First-principles data

La3RuZn2 (P4/mmm), (001)-plane biaxial strain: -2.4%, cell clamped out of plane / r²SCAN / lowest optical phonon at the zone centre (negative if imaginary) 46.30 cm⁻¹
AuCu4In (F-43m) / r²SCAN / lowest optical phonon at the zone centre (negative if imaginary) 75.10 cm⁻¹
CaMgSe2 (P4/mmm) / vdW-DF-C09 / lowest optical phonon at the zone centre (negative if imaginary) 71.33 cm⁻¹
delta-Sb2Te, under uniaxial strain of +1.6% in the [1-100] direction / r²SCAN+D3(BJ) / lowest optical phonon at the zone centre (negative if imaginary) 24.44 cm⁻¹
Lu2InSn3O6 (C2/m), biaxially strained by -2% in the (010) plane / GGA-PBEsol / lowest optical phonon at the zone centre (negative if imaginary) 38.95 cm⁻¹
AgGaGeO4 (I-4) / PET-OMAD-S (machine-learned potential) / lowest optical phonon at the zone centre (negative if imaginary) 62.09 cm⁻¹ / mean lattice thermal conductivity at 300 K 1.852 W/(m K) / lattice thermal conductivity across the c axis at 300 K 1.959 W/(m K) / lattice thermal conductivity along the c axis at 300 K 1.638 W/(m K) / mean lattice thermal conductivity at 300 K with a single isotope of each element 1.857 W/(m K)
Sn5S4Se (R-3m) / DFT-LDA / lowest optical phonon at the zone centre (negative if imaginary) -31.25 cm⁻¹
MoRh6Si (P4/mmm) / PET-OMAD-S (machine-learned potential) / lowest optical phonon at the zone centre (negative if imaginary) 92.00 cm⁻¹
SnTaNbO6 (Cm), (001)-plane biaxial strain: +1%, cell clamped out of plane / GGA-PBEsol / lowest optical phonon at the zone centre (negative if imaginary) -75.39 cm⁻¹
Au2Al (P63/mmc) / PET-OMat-S (machine-learned potential) / lowest optical phonon at the zone centre (negative if imaginary) 40.19 cm⁻¹
In4Se3S (R3m), biaxially strained by +1% in the (0001) plane / HSE06+D3(BJ) / lowest optical phonon at the zone centre (negative if imaginary) 23.39 cm⁻¹
Ge8Si7C (R3m) / PET-OMAD-S (machine-learned potential) / lowest optical phonon at the zone centre (negative if imaginary) 37.29 cm⁻¹
NiAg8 (I4/mmm) / GGA-PBEsol / lowest optical phonon at the zone centre (negative if imaginary) 89.50 cm⁻¹
ceria (CeO2) (Fm-3m), +2.4% uniaxial strain along [110] / r²SCAN / lowest optical phonon at the zone centre (negative if imaginary) 255.5 cm⁻¹ / mean lattice thermal conductivity at 300 K 12.57 W/(m K) / mean lattice thermal conductivity at 300 K with a single isotope of each element 12.58 W/(m K) [experimental value: unstrained CeO2 (Fm-3m): thermal conductivity 14.1 W/(m K) (polycrystal, 95% dense, 295 K)]
NaBiSTe (R3m) / PET-OMAD-S (machine-learned potential) / lowest optical phonon at the zone centre (negative if imaginary) 76.33 cm⁻¹
InBiO4 (Cmmm) / r²SCAN / lowest optical phonon at the zone centre (negative if imaginary) 70.12 cm⁻¹
La3CuN3 (P4/mmm) / GGA-PBEsol / lowest optical phonon at the zone centre (negative if imaginary) 88.57 cm⁻¹ / resistivity from phonons at 300 K (in the basal plane) 19.72 μΩ cm / resistivity from phonons at 300 K (along c) 44.58 μΩ cm / electron-phonon coupling constant λ 0.245 / electrons' mean free path at 300 K 11.61 nm
Na2Hf2O5 (C2/m), -0.75% uniaxial strain along [100] / r²SCAN / lowest optical phonon at the zone centre (negative if imaginary) 26.05 cm⁻¹ / mean electronic relative permittivity 2.920 / long-wavelength refractive index (mean over directions) 1.709
rock-salt CaO (Fm-3m), +3.6% shear strain between [110] and [001] / r²SCAN / lowest optical phonon at the zone centre (negative if imaginary) 281.0 cm⁻¹ / mean electronic relative permittivity 3.526 / long-wavelength refractive index (mean over directions) 1.878 [experimental value: unstrained CaO (Fm-3m): electronic permittivity 3.28 (square of refractive index); unstrained CaO (lime, Fm-3m): refractive index 1.838 (at 589 nm)]
CuAlTe2 (copper aluminum ditelluride) (R3m) / HSE / lowest optical phonon at the zone centre (negative if imaginary) 42.95 cm⁻¹
BiSbOS2 (P4/nmm), +1.5% biaxial strain in the (001) plane / SevenNet-l3i5+D3(BJ) (machine-learned potential) / lowest optical phonon at the zone centre (negative if imaginary) -90.74 cm⁻¹
HfZrCo2Zn (Imm2) / HSE / lowest optical phonon at the zone centre (negative if imaginary) 93.67 cm⁻¹
AgCuCdSiTe4 (I-4) / DFT-LDA / lowest optical phonon at the zone centre (negative if imaginary) 35.54 cm⁻¹
ZnSiN2 (zinc silicon nitride) (R3m) / PET-OMat-S+D3(BJ) (machine-learned potential) / lowest optical phonon at the zone centre (negative if imaginary) 173.6 cm⁻¹